crystal, symmetry, method, formation energy from the elements [eV/atom], experiment
Zn2Hg2S3Te, P4mm, PET-OMat-S (machine-learned potential), -0.2, -
GeBi2Te4, I-4m2, r²SCAN, -0.1, "GeBi2Te4 (alloy, R-3m): formation enthalpy -114 kJ/mol, or -0.1688 eV/atom (quantitative DTA)"